DFT results

Within SevenNet-0 (machine-learned potential), Sc3InGaN5 in R3m is found to have a lowest Γ-point phonon frequency excluding acoustic modes (imaginary reported as negative) of 49.55 cm⁻¹. K5AgS3 in P-62m was studied in PET-OMat-S (machine-learned potential), where its ΔHf equals -0.8 eV per atom. Within LDA, Na2Be2AsSb in P-6m2 (remark: doubtful) is found to have a lowest Γ-point phonon frequency excluding acoustic modes (imaginary reported as negative) of 64.70 cm⁻¹. HfVTi2O8 in Pmm2 was studied in PBEsol, where its largest atomic spin magnetic moment equals 0.799 μB. rock-salt AgCl in Fm-3m (-3% biaxial strain in the (110) plane) was studied in MACE-MPA-0 (machine-learned potential), where its strain energy equals 3.420 meV atom⁻¹ and its mean in-plane stress (negative in compression) equals -0.807 GPa. MoSeS in P-3m1 ((0001)-plane biaxial strain: -1.6%) was studied in GFN1-xTB (tight binding) (remark: doubtful: it relaxed to a cell whose proportions differ from the given one's by over 8%), where its average electron effective mass equals 0.82 m_e. W2MoO9 in Cmmm (-1.5% biaxial strain in the (001) plane) was studied in PBEsol, where its calculated minimum vertical band gap equals 1.080 eV. Within PBE, Mg4PCl5 in P-62m is found to have an a-axis lattice constant of 7.498 Å, a unit cell dimension c of 5.153 Å, a crystal density of 2.022 g/cm^3 and a mean nearest-neighbor separation of 2.507 Å. Within r2SCAN, Y3AlN4 in Pm is found to have an average nearest-neighbor distance at the 4-coordinate Y site of 2.278 Å. PtSiCSn in P3m1 (+0.75% biaxial strain in the (0001) plane) was studied in LDA, where its D(E) averaged from about 0.2 eV below to about 0.2 eV above EF equals 0.315 states/eV per atom. EuSr2WO6 in P21/c was studied in PBE+U, where its largest atomic spin magnetic moment equals 6.700 μB. ZrTi3Si4 in Pm was studied in PBE, where its a-axis lattice constant equals 5.099 Å, its b equals 3.687 Å, its unit cell dimension c equals 6.672 Å, its crystal density equals 4.596 g/cm^3, its mean nearest-neighbor separation equals 2.518 Å and its angle between the a and c axes of the conventional cell equals 90.62 °. Within PBE, HfTi3O8 in Immm is found to have a lowest Γ-point phonon frequency excluding acoustic modes (imaginary reported as negative) of -141.9 cm⁻¹. Within PBE+D3(BJ), ZnSn3O4 in I4mm (-1% uniaxial strain along [001]) is found to have a static dielectric constant of 17. Within PBEsol, ZrS in P4/nmm is found to have a crystal density of 5.913 g/cm^3, a mean nearest-neighbor separation of 2.593 Å, an a-axis lattice constant of 3.577 Å, a unit cell dimension c of 5.412 Å and an average nearest-neighbor distance at the 14-coordinate S site of 3.107 Å. In the lab, ZrS (P4/nmm) shows a = 3.55, c = 6.31 Å (diffraction). Within HSE06@PBE, HfZr3O8 in P-4m2 (ε = -3% along [110], all other strain components zero) is found to have a calculated minimum vertical band gap of 6.187 eV. Within r2SCAN+SOC, ZrReS4 in P-6m2 (+1% biaxial strain in the (0001) plane, other dimensions held) is found to have a calculated bandgap energy of 0.0 eV. Y2HfGeO7 in Cm (at 5 GPa) was studied in r2SCAN, where its a-axis lattice constant equals 25.58 Å, its b equals 3.581 Å, its unit cell dimension c equals 5.757 Å, its crystal density equals 6.836 g/cm^3, its mean nearest-neighbor separation equals 1.959 Å and its smallest first-neighbour distance of germanium equals 1.720 Å. Within PET-OMat-S (machine-learned potential), PtPdTi2Ge4 in Pm is found to have a ΔHf of -0.4 eV per atom. MnCoSb2As2 in Pm (+3.6% shear, axes [010] and [001]) was studied in PBE, where its net magnetization equals 0.3 μB per atom. A sheet of ZrSe2 (+1.5% uniaxial strain in its plane, at right angles to a shortest lattice vector) was studied in PBEsol, where its strain energy equals 1.830 meV atom⁻¹ and its 2D uniaxial stress σ (positive in tension) equals 0.972 N/m. Within PBE, rock-salt ZnO (+4.5% shear, axes [110] and [001]) is found to have a calculated minimum vertical band gap of 1.735 eV. Experimentally, unstrained ZnO (wurtzite, P63mc) has a band gap of 3.2 eV. K2Te in Fm-3m (at 2 GPa) was studied in r2SCAN, where its calculated bandgap energy equals 2.8 eV. delta-HfN was studied in revTPSS, where its D(E) averaged from about 0.2 eV below to about 0.2 eV above EF equals 0.302 states/eV per atom and its mean magnitude of the group velocity on the Fermi surface equals 10.99 10⁵ m/s.